copper zinc tin selenide CuZn$_{2}$SnSe$_{4}$ in I-42m, tetragonal by r²SCAN+rVV10 → B$_{0}$ 60 GPa
Ca$_{4}$PdPt$_{3}$ intermetallic in P4/mmm, tetragonal by DFT-r2SCAN → B$_{0}$ 75 GPa
CsMnF$_{4}$·2H$_{2}$O in C2/c, monoclinic by r²SCAN+U → B$_{0}$ 22 GPa
SrMg$_{2}$Au$_{2}$ intermetallic in I4/mmm, tetragonal by DFT-r2SCAN → B$_{0}$ 57 GPa
La$_{4}$Au intermetallic in I4/mmm, tetragonal by DFT-r2SCAN → B$_{0}$ 37 GPa
La$_{5}$Sc$_{2}$Mg intermetallic in I4mm, tetragonal by DFT-r2SCAN → B$_{0}$ 32 GPa
calcium bismuth oxide Ca$_{5}$Bi$_{3}$O in I4/mcm, tetragonal by r²SCAN+rVV10 → B$_{0}$ 42 GPa
Fe7C3 in P63mc by DFT-r2SCAN → B$_{0}$ 245 GPa; vs expt.: bulk modulus = 186 GPa (hexagonal, ferromagnetic, 300 K, powder XRD in diamond-anvil cell)